{"formula": "CaZn3O4", "sg": "P-4m2, no. 115", "xc": "BLYP", "remark": "without LO-TO splitting", "maximum zone-center phonon frequency (no LO-TO splitting) [cm-1]": 536}
{"formula": "ZnSe", "case": "under uniaxial strain of -1.5% in the [001] direction", "measured": "unstrained ZnSe (zinc blende, F-43m): highest zone-centre phonon 205 cm⁻¹ (powder, 300 K, Raman scattering)", "xc": "r²SCAN", "remark": "without LO-TO splitting", "maximum zone-center phonon frequency (no LO-TO splitting) [cm-1]": 206}